{"compound": "hexagonal-diamond Ge", "space_group": "P63/mmc", "system": "+1.5% biaxial strain in the (11-20) plane", "method": "hybrid DFT (HSE06)", "cell volume per atom [Å^3/atom]": 23.5, "measured": "unstrained Ge (Fd-3m): volume = 22.64 Å³/atom (298 K, diffraction)"}
{"compound": "rhombohedral Ge7S2SeTe4", "space_group": "R3m, #160", "system": "+1.6% (0001) biaxial strain, out-of-plane dimension fixed", "method": "DFT (r2SCAN)", "theoretical E_g (direct) [eV]": 0.769}
{"compound": "orthorhombic MgV2O5", "space_group": "Cmcm, #63", "system": "-2.4% uniaxial deformation along [001]", "method": "DFT (PBEsol)", "cell volume per atom [Å^3/atom]": 12.4}
{"compound": "tetragonal ordered Ge0.125Si0.875", "space_group": "P-4m2, #115", "method": "DFT (r2SCAN)", "elastic stiffness coefficient c33 [GPa]": 162.4, "elastic stiffness coefficient c44 [GPa]": 80.92, "Voigt-Reuss-Hill Poisson ratio ν_VRH": 0.209, "empirically predicted hardness H_V [GPa]": 10.24, "polycrystalline longitudinal sound velocity [km s⁻¹]": 8.206, "S-wave velocity of the polycrystalline material [km s⁻¹]": 4.976}
{"compound": "monoclinic C4H9PO4S", "space_group": "Pc, #7", "system": "+2% uniaxial deformation along [001]", "method": "r2SCAN0", "theoretical energy gap [eV]": 6.39}
{"compound": "Ta2Se5", "space_group": "Pmmn", "method": "GLLB-SC", "theoretical energy gap [eV]": 1.51}
{"compound": "Pd2Pt2Al", "space_group": "I4/mmm", "system": "+1% uniaxial strain along [100]", "method": "DFT (PBEsol)", "DOS near E_F (about ±0.2 eV) [states/eV per atom]": 0.992, "strain energy per atom [meV atom⁻¹]": 0.605, "uniaxial tensile stress (negative in compression) [GPa]": 1.284}
{"compound": "monoclinic Ca5MgTe5S", "space_group": "Cm, #8", "method": "MS1", "theoretical energy gap [eV]": 2.09}
{"compound": "rhombohedral LaAsO3", "space_group": "R3m, #160", "method": "DFT (PBEsol)", "ε_s": 8.4}
{"compound": "GdNi4Ga2Al", "space_group": "R-3m", "method": "PBEsol+SOC", "theoretical energy gap [eV]": 0.00}
{"compound": "rhombohedral Ti3WC2N2", "space_group": "R-3m, #166", "method": "PET-OMAD-S (machine-learned potential)", "G_Hill [GPa]": 165.6, "Young's modulus E in the Hill approximation [GPa]": 413.1, "elastic stiffness coefficient c11 [GPa]": 481.3, "elastic stiffness coefficient c12 [GPa]": 148.3, "elastic stiffness coefficient c13 [GPa]": 186.4, "elastic stiffness coefficient c33 [GPa]": 447.8}
{"compound": "triclinic C12H16Cl2AgN4O8", "space_group": "P-1, #2", "method": "SCAN+rVV10", "enthalpy of formation [eV/atom]": -0.15}
{"compound": "orthorhombic FeZn5Cd", "space_group": "Ama2, #40", "method": "DFT (PBEsol)", "crystal density [g/cm³]": 7.908, "mean NN distance [Å]": 2.498, "lattice parameter a [Å]": 8.213, "b [Å]": 6.676, "unit-cell parameter c [Å]": 7.586, "average distance from the Zn site to its first coordination shell [Å]": 2.670}
{"compound": "monoclinic PtFe4Ni3", "space_group": "C2, #5", "method": "DFT (PBEsol)", "DOS near E_F (about ±0.2 eV) [states/eV per atom]": 0.937, "spin polarization near E_F [%]": -53.03, "largest local spin magnetic moment μ_spin [μB]": 2.671}
{"compound": "C18H4F4N4Se4", "space_group": "P-1", "method": "r2SCAN+D4", "hole effective mass m_h* harmonically averaged over directions [m0]": 2.212}
{"compound": "orthorhombic La4BiAs2Te", "space_group": "Cmmm, #65", "method": "DFT (PBEsol)", "cell volume per atom [Å^3/atom]": 31.3}